First-principles data

We ran r2SCAN+rVV10 with independent particles and HSE06's gap, at 589 nm on orthorhombic K2SiP2 (space group Ibam) and found that its Δn at 589 nm (for hν < direct Eg) is 0.408 and its index of refraction at λ = 589 nm (if hν is below the direct bandgap) is 2.52.
When monoclinic Ir2SrS4 (space group C2/m) is calculated with r2SCAN meta-GGA, the volume is 21 Å³ per atom.
When TlGaCl4 (space group I41/a) is calculated with r2SCAN meta-GGA, the E_f is -1.4 eV/atom.
When orthorhombic HgCuSeCl (space group Pbam) is calculated with r2SCAN+D4, the volume is 24 Å³ per atom. Measurements on it find a volume of 23.54 Å³/atom (diffraction).
We ran r2SCAN meta-GGA on monoclinic CuBiBaS3 (space group P21/m) and found that its E_f is -1.1 eV/atom.
We ran r2SCAN+rVV10 on Sr4As2O (space group I4/mmm) and found that its wavenumber of the lowest optical phonon at the Γ point is 60 cm-1, its wavenumber of the highest vibrational mode at the Brillouin zone center with TO–LO splitting is 404 cm-1 and its mean polar phonon frequency is 72 cm-1.
When TaNb2 (space group I4/mmm) is calculated with PBEsol with the coupling to phonons, the electronic heat capacity coefficient γel is 19.73 mJ/(mol K²).
We ran r2SCAN+rVV10 on SrAgP (space group P-6m2) and found that its net magnetization is 0.0 μB/atom.
We ran r2SCAN meta-GGA on La2RuC (space group R-3m) and found that its maximum on-site magnetic moment is 0.75 Bohr magnetons, its spontaneous magnetization is 0.09 T, its magnitude of the spin polarisation P at the Fermi energy is 60 % and its energy advantage of parallel spin alignment over the best alternative arrangement is 23 meV per magnetic atom.
We ran r2SCAN meta-GGA on K2PtO3 (space group C2/m) and found that its volume is 14 Å³ per atom.
When monoclinic CuAg2RbTe2 (space group C2/m) is calculated with r2SCAN+rVV10, averaged at 300 K, the ⟨mh*⟩ is 0.47 m_e.
When rhombohedral yttrium chloride (space group R-3c) is calculated with r2SCAN+rVV10, the net magnetization is 0.0 μB/atom.
When monoclinic TaSCl2 (space group C2/m) is calculated with HSE06 hybrid DFT, the calculated energy band gap is 0.4 eV.
We ran r2SCAN+rVV10, harmonic on marcasite iron ditelluride (space group Pnnm) (element: Te) and found that its minimum optical phonon frequency at q = 0 (r2SCAN, imaginary given as negative) is 117 cm-1, its highest Γ-point phonon frequency without LO-TO splitting (r2SCAN) is 276 cm-1, its lowest wavenumber of the cell-doubling phonons calculated with r2SCAN (negative if imaginary) is 71 cm-1, its r²SCAN minimum phonon frequency (negative if imaginary, otherwise set to 0) is 0 cm-1, its highest phonon frequency calculated with r2SCAN is 314 cm-1 and its r2SCAN phonon frequency averaged over all modes is 180 cm-1.
We ran r2SCAN meta-GGA on cubic OsFeTcGe (space group F-43m) and found that its mass per unit volume is 12.89 g cm⁻³, its atomisation energy per atom is 5.73 eV/atom and its density of states at the Fermi level is 0.522 per eV per atom.
When rhombohedral rubidium germanium iodide (space group R3c) is calculated with r2SCAN meta-GGA, the volume is 44 Å³ per atom. In experiments on RbGeI3 (Pm-3m), the volume is 43.07 Å³/atom (diffraction).
We ran r2SCAN+rVV10 on trigonal GaSeBr (space group P3m1) and found that its electron density-of-states effective mass is 0.20 m_e, its minimum directional electron effective mass is 0.16 m_e, its maximum directional electron effective mass is 0.35 m_e, its energy separation to the next conduction band at the CBM is 3.52 eV, its m*_DOS,h is 3.94 m_e and its hole effective mass in the lightest direction is 1.76 m_e.
When rhombohedral W2Ba3O9 (space group R-3c) is calculated with GGA-PBEsol, the net magnetization is 0.0 μB/atom.
When KZn2F5 (space group Cmmm) is calculated with r2SCAN meta-GGA, the net magnetization is 0.0 μB/atom.
When LaB2 (space group P6/mmm) is calculated with r2SCAN meta-GGA, the E_f is -0.3 eV/atom.
We ran r2SCAN meta-GGA on tetragonal BeCuKCl4 (space group I-4) and found that its electronic part of the relative permittivity (εel) is 2.75, its wavenumber of the softest optical phonon is 48 cm-1, its wavenumber of the highest vibrational mode at the Brillouin zone center with TO–LO splitting is 568 cm-1 and its vibrational frequency of copper moving in phase with its own copies is 106 cm-1.
When monoclinic ordered KSn0.5Ge0.5H3 (space group Pm) is calculated with r2SCAN+rVV10, the orientation-averaged dn/dp is 82.93 10⁻³ per GPa, the maximum stress-optic constant C is 54.57 per TPa, the highest AO figure of merit for longitudinal acoustic waves is 209.22 10⁻¹⁵ s³/kg and the maximum Brillouin figure of merit n⁷p²/(ρv) is 2605 10⁻⁹ m² s/kg.
We ran r2SCAN, from the optical spectrum on cubic AuPtSc2 (space group Fm-3m) and found that its free-carrier plasma frequency ωp is 6.17 eV.
We ran HSE06+D3, of the electrons alone, at long wavelengths on WTe2 (space group P63/mmc) and found that its optical anisotropy Δn is 0.828 and its optical index n is 3.920.